Simulation summary

| formula | symmetry | case | method | remark | result | experiment |
|---|---|---|---|---|---|---|
| TaAgO3 | C2/m | -0.8% (010) biaxial strain | r2SCAN meta-GGA | - | volume per atom 14.2 A^3/atom | unstrained TaAgO3 (R3c): volume = 12.10 Å³/atom (diffraction) |
| NiNb | Pmma | - | PBEsol+DMFT | - | maximum dynamically screened moment of a d shell in the paramagnetic state 0.168 μB; highest instantaneous on-site magnetic moment of the d electrons 1.758 μB; quasiparticle mass enhancement 1.281 | - |
| NbTiGe | I4/mmm | - | MS-PBEl | - | density of states within about 0.2 eV of the Fermi energy 0.595 states/eV per atom | - |
| PtCoSi4 | P4/mmm | under an applied pressure of 12 GPa | HISS+SOC | - | calculated energy gap 0.00 eV | - |
| Nb4VCrC2N4 | Cm | +1.5% biaxial strain in the (100) plane | r2SCAN+SOC | - | calculated energy gap 0.00 eV | - |
| ordered Cd0.2Hg0.8Te | R3m | - | PET-MAD-S 1.6 (machine-learned potential) | - | formation energy per atom -0.29 eV per atom | - |
| CoN | F-43m | - | GGA-PBEsol | without LO-TO splitting | highest Γ-point phonon frequency 641 cm⁻¹ | - |
| Al2InScN4 | I-4 | - | r2SCAN meta-GGA | - | bulk modulus B 174 GPa | - |
| In3PAs2 | I-4m2 | - | DFT-LDA | without LO-TO splitting | highest Γ-point phonon frequency 307 cm⁻¹ | - |
| Cu3PSe4 | P-43m | +1% (001) biaxial strain | HSE06 hybrid DFT | - | elastic strain energy 0.930 meV/atom; average in-plane stress (σxx + σyy)/2 (tensile > 0) 0.705 GPa | - |
| Ca2Cu4SeO3 | Cm | - | GGA-PBEsol | - | GH 28.87 GPa; E_Hill 77.95 GPa; polycrystalline Poisson's ratio ν (Hill average) 0.350; vL (polycrystal) 4.740 km s⁻¹; polycrystalline transverse sound velocity 2.276 km s⁻¹; θD from the mean sound velocity 318.1 K | - |
| GaMg2Si | Amm2 | - | r2SCAN meta-GGA | without LO-TO splitting | highest Γ-point phonon frequency 347 cm⁻¹ | - |